Calculated properties

monoclinic Cu2VTeS3 (space group Cm, monoclinic), ε_biax = +0.75% in the (001) plane by vdW-DF-cx -> D(E) averaged from about 0.2 eV below to about 0.2 eV above E_F 0.550 states/eV per atom, E(ε) − E(0) 0.497 meV per atom, direction-averaged in-plane stress σ_ip (positive for tension) 0.545 GPa
monoclinic CuAuBi3 intermetallic (space group P21/m, monoclinic) by DFT-HSE06 (remark: doubtful) -> D(E) averaged from about 0.2 eV below to about 0.2 eV above E_F 0.387 states/eV per atom
Hf2WAl3 (space group R-3m), +3% uniaxial strain along [0001] by DFT-HSE06 -> D(E) averaged from about 0.2 eV below to about 0.2 eV above E_F 0.466 states/eV per atom, E(ε) − E(0) 11.86 meV per atom, uniaxial normal stress (compression negative) 7.041 GPa
tetragonal Mo3PtGeSi3 (space group P4mm, tetragonal) by DFT-r2SCAN -> D(E) averaged from about 0.2 eV below to about 0.2 eV above E_F 0.677 states/eV per atom
monoclinic ordered Ta0.5Nb0.5W (space group Pm, monoclinic) by HSE12s -> D(E) averaged from about 0.2 eV below to about 0.2 eV above E_F 0.676 states/eV per atom, mean carrier speed at the Fermi energy 5.697 10⁵ m/s
HfAuAl (space group P-6m2) by DFT-r2SCAN -> D(E) averaged from about 0.2 eV below to about 0.2 eV above E_F 0.443 states/eV per atom, mean carrier speed at the Fermi energy 5.534 10⁵ m/s, unscreened plasma energy averaged over polarisation directions 4.656 eV, free-carrier plasma energy in the ab plane 4.092 eV, ħω_p,c 5.617 eV, direction-averaged ρλ 13.76 10⁻¹⁶ Ω m²
orthorhombic Ti2Al2CN (space group Imm2, orthorhombic) by SG4 -> D(E) averaged from about 0.2 eV below to about 0.2 eV above E_F 0.484 states/eV per atom
TiIr (space group Pmma) by DFT-HSE06 -> D(E) averaged from about 0.2 eV below to about 0.2 eV above E_F 0.416 states/eV per atom, mean carrier speed at the Fermi energy 4.942 10⁵ m/s
orthorhombic Sc2HfN (scandium hafnium nitride) (space group Immm, orthorhombic), +2.4% (001) biaxial strain, out-of-plane dimension fixed by DFT-r2SCAN -> D(E) averaged from about 0.2 eV below to about 0.2 eV above E_F 0.715 states/eV per atom, mean carrier speed at the Fermi energy 2.818 10⁵ m/s, E(ε) − E(0) 19.01 meV per atom, direction-averaged in-plane stress σ_ip (positive for tension) 6.795 GPa
cubic PtAg3 intermetallic (space group Pm-3m, cubic), uniaxial strain ε = +1% along [111] by HSEsol -> D(E) averaged from about 0.2 eV below to about 0.2 eV above E_F 0.266 states/eV per atom, mean carrier speed at the Fermi energy 10.41 10⁵ m/s, E(ε) − E(0) 0.643 meV per atom, uniaxial normal stress (compression negative) 1.458 GPa
TaSi2 (space group Fddd) by HISS -> D(E) averaged from about 0.2 eV below to about 0.2 eV above E_F 0.165 states/eV per atom
tetragonal LaPd5P (lanthanum palladium phosphide) (space group P4/mmm, tetragonal) by DFT (LDA) -> D(E) averaged from about 0.2 eV below to about 0.2 eV above E_F 0.432 states/eV per atom
trigonal PtNiCuAl3 intermetallic (space group P3m1, trigonal), uniaxial strain ε = +1.2% along [1-100] by DFT-HSE06 -> D(E) averaged from about 0.2 eV below to about 0.2 eV above E_F 0.189 states/eV per atom, uniaxial normal stress (compression negative) 1.881 GPa
orthorhombic dicobalt carbide (space group Pnnm, orthorhombic) by DFT-PBEsol -> D(E) averaged from about 0.2 eV below to about 0.2 eV above E_F 0.929 states/eV per atom
orthorhombic MgZrZn2 intermetallic (space group Amm2, orthorhombic) by BEEF-vdW -> D(E) averaged from about 0.2 eV below to about 0.2 eV above E_F 0.627 states/eV per atom, mean carrier speed at the Fermi energy 3.972 10⁵ m/s
mitrofanovite Pt3Te4 by r2SCAN+rVV10 -> D(E) averaged from about 0.2 eV below to about 0.2 eV above E_F 0.323 states/eV per atom
tetragonal ZrTi2Al4 intermetallic (space group I4/mmm, tetragonal) by DFT-HSE06 -> D(E) averaged from about 0.2 eV below to about 0.2 eV above E_F 0.508 states/eV per atom, Voigt–Reuss–Hill shear modulus 79.08 GPa, Young's modulus (Voigt–Reuss–Hill average) 194.4 GPa, C11 212.7 GPa, C12 101.3 GPa, C13 60.00 GPa
Ru2Pt3 (space group R-3m), +0.8% biaxial strain in the (0001) plane by DFT (LDA) -> D(E) averaged from about 0.2 eV below to about 0.2 eV above E_F 1.089 states/eV per atom
orthorhombic CuSi (copper silicide) (space group Immm, orthorhombic), at 5 GPa by r2SCAN+rVV10 -> D(E) averaged from about 0.2 eV below to about 0.2 eV above E_F 0.234 states/eV per atom, mean carrier speed at the Fermi energy 8.496 10⁵ m/s
monoclinic TiTaAl2 intermetallic (space group P2/m, monoclinic) by DFT (LDA) -> D(E) averaged from about 0.2 eV below to about 0.2 eV above E_F 0.898 states/eV per atom, mean carrier speed at the Fermi energy 2.924 10⁵ m/s
hexagonal Ti5AlC2 (titanium aluminum carbide) (space group P-6m2, hexagonal) by DFT-HSE06 -> D(E) averaged from about 0.2 eV below to about 0.2 eV above E_F 0.263 states/eV per atom
trigonal TiSnS2Te2 (space group P3m1, trigonal) by mBEEF -> D(E) averaged from about 0.2 eV below to about 0.2 eV above E_F 0.277 states/eV per atom
tetragonal LaMg2Ag4 intermetallic (space group I4/mmm, tetragonal), at the lattice parameters of SrMg2Ag4 by HSE12s (remark: doubtful) -> D(E) averaged from about 0.2 eV below to about 0.2 eV above E_F 0.507 states/eV per atom
Ti3Cu4 (space group I4/mmm), -1% biaxial strain in the (001) plane by r2SCAN+D3(BJ)-ATM -> D(E) averaged from about 0.2 eV below to about 0.2 eV above E_F 0.404 states/eV per atom, near-E_F spin polarization -3.88 %, largest local magnetic moment (spin contribution) 0.403 Bohr magnetons [experimental value: unstrained Ti3Cu4 (I4/mmm): ordered moment 0.17 μB (single crystal, for Ti, 5 K, single-crystal neutron diffraction)]
trigonal ordered SnS0.5Se0.5Te (space group P3m1, trigonal) by r2SCAN+rVV10 -> D(E) averaged from about 0.2 eV below to about 0.2 eV above E_F 0.206 states/eV per atom, Voigt–Reuss–Hill shear modulus 14.27 GPa, Young's modulus (Voigt–Reuss–Hill average) 36.92 GPa, C11 79.42 GPa, C12 32.24 GPa, C13 15.77 GPa
tetragonal V4IrAu intermetallic (space group P4/mmm, tetragonal) by PBEsol+SOC -> D(E) averaged from about 0.2 eV below to about 0.2 eV above E_F 1.525 states/eV per atom
D022 titanium trialuminide by DFT (LDA) -> D(E) averaged from about 0.2 eV below to about 0.2 eV above E_F 0.423 states/eV per atom, mean carrier speed at the Fermi energy 4.693 10⁵ m/s
tetragonal V3Mo5 intermetallic (space group P4/mmm, tetragonal), ε_biax = -1% in the (001) plane by DFT-HSE06 -> D(E) averaged from about 0.2 eV below to about 0.2 eV above E_F 0.444 states/eV per atom, E(ε) − E(0) 4.807 meV per atom, direction-averaged in-plane stress σ_ip (positive for tension) -5.610 GPa
monoclinic MgAgAl4 intermetallic (space group C2/m, monoclinic), +2.4% (001) biaxial strain, out-of-plane dimension fixed by DFT-PBEsol -> D(E) averaged from about 0.2 eV below to about 0.2 eV above E_F 0.383 states/eV per atom, E(ε) − E(0) 10.02 meV per atom, direction-averaged in-plane stress σ_ip (positive for tension) 3.611 GPa
hexagonal MgHf2B6 (magnesium hafnium boride) (space group P6/mmm, hexagonal) by DFT-PBEsol -> D(E) averaged from about 0.2 eV below to about 0.2 eV above E_F 0.160 states/eV per atom, Voigt–Reuss–Hill shear modulus 211.7 GPa, Young's modulus (Voigt–Reuss–Hill average) 482.8 GPa, C11 549.4 GPa, C12 79.34 GPa, C13 83.17 GPa
tetragonal Hf5Cu intermetallic (space group P4/mmm, tetragonal) by DFT-HSE06 -> D(E) averaged from about 0.2 eV below to about 0.2 eV above E_F 0.745 states/eV per atom
Y2Ni2Te (space group P-6m2), -2% biaxial strain in the (0001) plane by v2-sregTM -> D(E) averaged from about 0.2 eV below to about 0.2 eV above E_F 1.106 states/eV per atom